First-principles data

- tetragonal Cs2KMoBrCl5 (I4mm, No. 107): DFT (PBEsol) (remark: doubtful) conduction-band effective mass 1.74 m_e
- As2Se3 (C2/m), Mn substituting for As (6-fold site), 1 in 12: evGW0@r²SCAN (remark: doubtful) computed largest gap near E_F 0.675 eV, computed electronic gap between occupied and empty levels 0.675 eV; vs experiment: undoped As2Se3 (P21/c): band gap 1.99 eV (single crystal, 10 K, electroabsorption)
- Cu2InAlS4 (I-42m), (100) surface, 5.4 Å film: DFT (PBEsol) EA 3.83 eV
- BaPtN (P42/mmc), Au substituting for Pt, 1 in 8: hybrid DFT (HSE06) N(E) within ~0.4 eV of E_F 0.273 states/eV per atom
- tetragonal MgCdZn2Se4 (I-42m, No. 121), copper on the magnesium site (Cu_Mg), 1 in 5: DFT (LDA) (remark: doubtful: the moment doesn't fit the electron count, so bands are partly filled on this k-mesh) M_tot per cell 0.831 μB, maximum local spin moment 0.245 μB
- Hf2Nb2S7Te (Cm), N substituting for S (site 2 of 7), 1 in 14: vdW-DF2 (remark: doubtful: it includes the strain energy of another functional's geometry) substitution energy 0.45 eV
- Fr2WBr6, (111) film, about 12 Å thick (on the ordered crystal's own axes): DFT (PBEsol) cell length a 7.557 angstrom, mean distance to the closest neighbouring atom 2.791 angstrom, thickness d from the bottommost to the topmost atom 9.082 angstrom
- rhombohedral AISe (R-3m, No. 166): OFR2 N(E) within ~0.4 eV of E_F 0.331 states/eV per atom
- In2F3 (C2/m), (110) surface, 8.2 Å film: LAK (remark: doubtful: it includes the strain energy of another functional's geometry) surface energy per unit area 0.25 J m-2
- hexagonal Ta2Co3Si (P63/mmc, No. 194): r²SCAN+rVV10 computed bandgap 0.00 eV
- monoclinic MnGeCl4 (C2/m, No. 12), neutral interstitial hydrogen atom (H_i), 36-atom cell: rVV10 M_tot per cell 29 μB, maximum local spin moment 4.396 μB
- trigonal Ra2MnF6 (P-3m1, No. 164): DFT (r2SCAN) computed largest gap near E_F 3.592 eV, computed electronic gap between occupied and empty levels 3.592 eV
- triclinic BaV2F12 (P1, No. 1), sheet, 2 layers: r²SCAN+D3(BJ) EA 6.93 eV
- InAsO4 (I41/amd), (100) surface, 10.3 Å film: DFT (PBEsol) computed bandgap 1.76 eV
- tetragonal Lu5ScAl2N (I4mm, No. 107): PET-OMAD-S (machine-learned potential) polycrystalline shear wave velocity 2.149 km/s, Debye characteristic temperature from elastic data 257.1 K
- monoclinic TaW3Si8 (C2/m, No. 12), (001) face, 11.9 Å film: rev-vdW-DF2 N(E) within ~0.2 eV of E_F 0.440 states/eV per atom